monoclinic Pd3PtGe2Si2 (Pm)
functional: rSCAN
calculated E_gap: 0.0 eV

tetragonal Ga2AlSb3(100) (I-4m2), 4.4 Å slab
functional: HSE06@PBE
calculated E_gap: 1.6 eV

tetragonal Mg2CdHg2S5(100) (I-4m2), 6.1 Å slab
functional: HSEsol
remark: doubtful: the cells may differ in a second way, such as a distortion that only some of them made, so their differences needn't come from the stated change
calculated E_gap: 2.4 eV

orthorhombic MgCd3SSeTe2 (Pmm2)
functional: DFT-PBEsol
calculated E_gap: 0.7 eV

RuPt (Pmn21), (100) surface, 8.2 Å film
functional: optB88-vdW
calculated E_gap: 0.0 eV

tetragonal Au(100) (I4/mmm), 5.1 Å slab
functional: RPBE
calculated E_gap: 0.0 eV
experimental value: bulk Au (Fm-3m): band gap 0 eV (a metal, no gap)

MoSSe (Cm), sheet, 1 layer
functional: PBE+D3(BJ)
calculated E_gap: 1.7 eV
experimental value: MoSSe (Janus 1H monolayer, P3m1): optical gap 1.75 eV (monolayer, 77 K, photoluminescence)

cubic Sr2CoH6 (Fm-3m)
functional: DFT-PBEsol
calculated E_gap: 0.0 eV